* cubic CsGeBr3: PBEsol+D3 Poisson's ratio (Voigt–Reuss–Hill average) 0.260, longitudinal wave speed c_L in a polycrystal 3.424 km s⁻¹, S-wave velocity of the polycrystalline material 1.949 km s⁻¹, θ_D from elastic constants 202.7 K
* orthorhombic ordered Ga0.2Al0.8As [Imm2], -0.5% [001] uniaxial strain: DFT-LDA first-shell Al bond distance (max.) 2.443 Å, mean transverse strain ε_trans 0.167 %
* rhombohedral ordered Cd0.2Zn0.8S [R3m], -2.4% (10-10) biaxial strain: Stillinger-Weber (force field) strain-induced change in total energy 10.35 meV/atom, ⟨σ_∥⟩ (tension positive) -3.519 GPa
* Ta2O5 [Pbam]: MACE-MPA-0+D3(BJ) (machine-learned potential) (remark: doubtful: it relaxed to a cell whose proportions differ from the given one's by over 8%) E − E(Pmm2) 85.87 meV/atom
* rhombohedral TiNbSi2 [R-3m]: GGA-PBEsol (remark: without LO-TO splitting) top zone-centre optical mode 404 cm^-1
* 3R-MoSe2: rev-vdW-DF2 harmonic average of the effective mass of holes over crystal directions 0.980 m_e [experimental value: MoSe2 (phase not stated): hole mass 0.67 m_e (monolayer, spin-resolved, lighter of two spin-split valence bands)]
* trigonal PbCd2S2Se [P3m1]: GGA-PBE (remark: doubtful) harmonic average of the effective mass of holes over crystal directions 1.306 m_e
* orthorhombic ordered NiGe0.5Si0.5 [Pmm2], -1% [100] uniaxial strain: WC density of states within about 0.2 eV of the Fermi energy 0.308 states/eV per atom, Fermi velocity averaged over the Fermi surface 5.885 10⁵ m/s
* monoclinic GeSi2N4 [Pm], -1% [010] uniaxial strain: DFT-LDA lattice parameter a 7.744 Å, cell length b 2.927 Å, unit cell dimension c 7.759 Å, ρ_calc 4.020 g/cm^3, avg. NN distance r_NN 1.746 Å, shortest Si–neighbor distance in the first coordination shell 1.714 Å
* wurtzite AlSb, -2.25% (10-10) biaxial strain: GGA-PBEsol (remark: without LO-TO splitting) top zone-centre optical mode 334 cm^-1 [experimental value: unstrained AlSb (F-43m): highest zone-centre phonon 319 cm⁻¹ (infrared reststrahlen reflectivity)]
* ScNbH2 [Pmmm], +2.4% uniaxial strain along [100]: GGA-PBE lattice parameter a 3.142 Å, cell length b 3.079 Å, unit cell dimension c 4.881 Å, ρ_calc 4.918 g/cm^3, avg. NN distance r_NN 1.958 Å, shortest Nb–neighbor distance in the first coordination shell 1.937 Å
* WMo2Si6 [C222], -2% uniaxial strain along [100]: DFT-LDA calculated band gap 0.00 eV
* rhombohedral Bi2ScFeO6 [R3]: PET-OMat-S (machine-learned potential) min. optical phonon freq. at Γ (imag. as negative) 81.46 cm^-1
* LaAgSTe [P21/c]: LAK (remark: doubtful: it includes the strain energy of another functional's geometry) formation energy -1.44 eV per atom
* trigonal ordered Cd0.5Hg0.5S [P3m1], P3m1-ordered, unlike-pair fraction 17%: GGA-PBEsol ρ_calc 6.234 g/cm^3, avg. NN distance r_NN 2.533 Å, lattice parameter a 4.146 Å, unit cell dimension c 20.25 Å
* monoclinic BaTiO2S [Pm], -0.8% [010] uniaxial strain: SevenNet-0 (machine-learned potential) cell volume per atom 18.3 Å³ per atom
* hexagonal Gd2O2S: GGA-PBE magnetic moment 2.80 Bohr magnetons per atom
* orthorhombic Mg3Cd3Zn2O8 [Pmm2], +3% (001) biaxial strain: HSE06@PBE calculated band gap 2.24 eV
* hexagonal Ti3Co3Ge2Si [P-62m]: MACE-MPA-0 (machine-learned potential) single-crystal elastic constant C44 109.3 GPa
* orthorhombic Ga3Al3N4As2 [Pmm2], +1% [010] uniaxial strain: r²SCAN density of states within about 0.4 eV of the Fermi energy 0.090 states/eV per atom, strain-induced change in total energy 0.620 meV/atom, stress along the uniaxial loading direction (positive for tension) 1.627 GPa
* monoclinic ZrVSe4 [Pc]: RPBE density of states within about 0.4 eV of the Fermi energy 0.350 states/eV per atom, spin polarization around the Fermi energy 72.58 %, max. atomic spin moment m_s 1.311 Bohr magnetons
* α-Si3N4, +2.4% [11-20] uniaxial strain: GGA-PBE lattice parameter a 7.840 Å, unit cell dimension c 5.653 Å, ρ_calc 3.051 g/cm^3, avg. NN distance r_NN 1.750 Å, shortest N–neighbor distance in the first coordination shell 1.738 Å, first-shell N bond distance (max.) 1.778 Å [experimental value: unstrained Si3N4 (α, P31c): a = 7.748, c = 5.618 Å (298 K), density 3.2 g/cm³ (ceramic, hot pressed)]
* monoclinic PdAs2S6 [C2/m]: rev-vdW-DF2 formation energy -0.13 eV per atom
* monoclinic IrNi3SiGe3 [Pm]: optB86b-vdW density of states within about 0.2 eV of the Fermi energy 0.309 states/eV per atom
* Y2ScNb [Pmm2]: GGA-PBE density of states within about 0.2 eV of the Fermi energy 1.232 states/eV per atom, Fermi velocity averaged over the Fermi surface 2.369 10⁵ m/s
* aktashite (Cu6Hg3As4S12): PET-MAD-S 1.6+D3(BJ) (machine-learned potential) cell volume per atom 20.0 Å³ per atom [experimental value: volume 20.31 Å³/atom (diffraction)]
* tetragonal PbTiO3: GW (G0W0@LDA) calculated band gap 3.53 eV
* orthorhombic ordered Mo0.75W0.25Se2 [Imm2]: r2SCAN+rVV10 calculated band gap 1.01 eV
* hexagonal Ni3AgBi [P-6m2]: MACE-MPA-0 (machine-learned potential) cell volume per atom 16.5 Å³ per atom
* rhombohedral ordered WS1.5Se0.5 [R3m]: PBE+D3(BJ) cell volume per atom 17.9 Å³ per atom
* trigonal InAl2N3 [P3m1], +3% [11-20] uniaxial strain: GGA-PBEsol (remark: doubtful: it includes the strain energy of another functional's geometry) strain-induced change in total energy 10.64 meV/atom
* BaSrZrNbO6 [F-43m]: GGA-PBEsol lattice parameter a 8.195 Å, ρ_calc 6.097 g/cm^3, avg. NN distance r_NN 2.196 Å